Computed values

tetragonal Cu$_2$GaAlSe$_4$ [I$\bar{4}$] / r2SCANh / calculated minimum direct band gap 1.71 eV / density 5.17 g/cm³
monoclinic CuCl$_2$ [Cc] / r2SCAN+rVV10 / net magnetization 0.00 μB/atom
rhombohedral CsGeI$_3$ [R3m] / HSE06 with spin-orbit coupling / calculated band gap 0.96 eV; vs lab value: band gap = 1.6 eV
orthorhombic Ba$_4$InNbO$_8$ [Cmmm] / r2SCAN / density 6.34 g/cm³ / energy above the lowest-energy combination of other phases -34 meV/atom / cohesive energy per atom 5.73 eV per atom
Be5Ge3Si2N10 [P1] / PBE / ΔE$_f$ -0.81 eV per atom
rhombohedral NaTi$_2$Te$_2$Se [R$\bar{3}$m] / r2SCAN / density 5.33 g/cm³ / cohesive energy per atom 3.95 eV per atom / DOS at E$_F$ 0.336 per eV per atom
monoclinic BiMnO$_3$ [Cc] / r2SCAN+U / atomic volume 12.5 Å3/atom
RbY2SbSe2 [P-3m1] / r2SCAN / ΔE$_f$ -1.81 eV per atom
K2AuCrF6 [P-3m1] / r2SCAN+U (remark: the magnetic order is undecided) / maximum atomic magnetic moment μ$_{max}$ 2.39 μ_B / saturation magnetization 0.20 T / energy of the lowest non-ferromagnetic order relative to the ferromagnetic state 0.0 meV per magnetic atom
Ga4SeS5 [Pmm2] / DD-RSH-CAM with spin-orbit coupling / calculated E$_g$^dir − E$_g$ (DD-RSH-CAM) 0.00 eV
orthorhombic Fe$_3$O$_4$ [Imma] / r2SCAN+U / saturation magnetization 0.61 T / absolute spin polarisation at the Fermi level 100 % / energy of the lowest non-ferromagnetic order relative to the ferromagnetic state -177.3 meV per magnetic atom; vs lab value: Fe3O4 (magnetite, Fd-3m): saturation magnetisation = 0.6 T (saturation)
monoclinic BaCdH$_4$ [P2$_1$/m] / PBEsol / ΔE$_f$ -0.27 eV per atom
monoclinic ordered NbBr$_{3.5}$Cl$_{0.5}$ [Cc] / r2SCAN / r2SCAN-calculated ε$_{inf}$ 5.96
orthorhombic K$_2$SrWO$_5$ [Fmm2] / r2SCAN / ΔE$_f$ -2.45 eV per atom
rhombohedral RbPrTe$_2$ [R$\bar{3}$m] / PBE (remark: 4f levels left out) / calculated minimum direct band gap 1.95 eV
Pt2CdBi [P-6m2] / r2SCAN / ΔE$_f$ -0.30 eV per atom
rhombohedral Pb$_2$ZnF$_6$ [R$\bar{3}$] / HSE06 / calculated minimum direct band gap 6.05 eV
orthorhombic MnAsS [Pmn2$_1$] / PBE / calculated band gap 0.10 eV
Na4Al3Ti3O12Cl [P-43n] / r2SCAN / calculated minimum direct band gap 5.34 eV
trigonal Yb$_2$CH$_2$ [P$\bar{3}$m1] / r2SCAN / net magnetization 0.00 μB/atom
orthorhombic AgCo$_2$SeCl$_3$ [P222$_1$] / r2SCAN / atomic volume 25.7 Å3/atom
orthorhombic Rb$_2$PtS$_2$ [Immm] / r2SCAN / atomic volume 26.4 Å3/atom; vs lab value: volume = 26.33 Å³/atom (diffraction)
orthorhombic Sr$_4$NiTaO$_8$ [Cmmm] / r2SCAN+U (remark: the magnetic order is undecided) / maximum atomic magnetic moment μ$_{max}$ 1.12 μ_B / saturation magnetization 0.06 T / energy of the lowest non-ferromagnetic order relative to the ferromagnetic state 0.0 meV per magnetic atom
AuCrTe4 [P2/m] / r2SCAN / ΔE$_f$ -0.26 eV per atom